When a two-dimensional (2D) nanosheet of SnGaSbTe4 is calculated with BLYP (remark: doubtful: the k-points may have missed a band edge, or a crossing of bands), the ionization potential (IP) is 4.72 eV.

When Y2Sc3AlN6 [C2/m] is calculated with PET-OMAD-S+D3(BJ) (machine-learned potential), the V/N is 11.5 A^3/atom.

When a two-dimensional (2D) nanosheet of Cu2WS2Se2 is calculated with HSEsol (remark: doubtful), the conduction band minimum below the vacuum level is 4.11 eV.

When Pb2TaTiO6 [Fm-3m] is calculated with MACE-MPA-0 (machine-learned potential) (remark: without LO-TO splitting), the maximum zone-center phonon frequency (no LO-TO splitting) is 652 cm^-1.

When tetragonal CuSe [#129] is calculated with PBE+D3(BJ), the enthalpy of formation is -0.03 eV per atom. When CuSe (α, P63/mmc) is measured, the formation enthalpy is -39.5 kJ/mol (298.15 K, direct synthesis calorimetry).

When orthorhombic AgLi2F3 [#71] (under 4.5 GPa pressure) is calculated with HSE06+D3(BJ), the computed E_g is 3.53 eV.

We ran DFT (PBE) on trigonal Tl2LiInCl6 [#164] and found that its V/N is 28.8 A^3/atom.

When rhombohedral Cs2Sc2SO3 [#166] is calculated with SevenNet-0 (machine-learned potential), the softest optical mode frequency at q = 0 (negative if unstable) is -137.8 cm^-1.

When cubic perovskite YAlO3 [Pm-3m] (at 5 GPa) is calculated with DFT (PBE), the average electron effective mass is 0.45 m_e.

We ran MACE-MPA-0 (machine-learned potential) on orthorhombic TiHf2NbO8 [#65] (+1.6% biaxial strain parallel to (001)) and found that its total energy per atom referenced to zero strain is 5.257 meV per atom and its direction-averaged in-plane stress σ_ip (positive for tension) is 4.335 GPa.

When wurtzite SiGe [P63mc] is calculated with DFT (LDA), the computed E_g is 0.35 eV. Measurements on Si0.5Ge0.5 (alloy, amorphous) find an optical gap of 1.43 eV (film, hydrogenated a-Si,Ge:H, about 50 at.% Ge, magnetron sputtered, Tauc plot).

When cubic CsPbBr3 (+0.8% uniaxial deformation along [111]) is calculated with DFT (r2SCAN), the V/N is 42.1 A^3/atom. As measured, unstrained CsPbBr3 (Pm-3m) has a volume of 40.45 Å³/atom (diffraction).

We ran PBE+D3(BJ) on trigonal In3GaSe4 [#156] and found that its enthalpy of formation is -0.48 eV per atom.

We ran HSE06@PBE on InGaP2 [Pmn21] and found that its computed minimum direct band gap is 1.775 eV. Experimentally, Ga0.5In0.5P (alloy, F-43m) has a band gap of 1.98 eV.

When hexagonal MnNiP [#189] (+3% biaxial strain parallel to (0001)) is calculated with DFT (LDA), the net magnetic moment μ is 0.72 μB/atom.

When rhombohedral Cd5Hg3S7Se [#160] (+3% uniaxial deformation along [0001]) is calculated with PET-OMat-S (machine-learned potential), the total energy per atom referenced to zero strain is 4.829 meV per atom and the axial stress under uniaxial loading (tensile positive) is 1.946 GPa.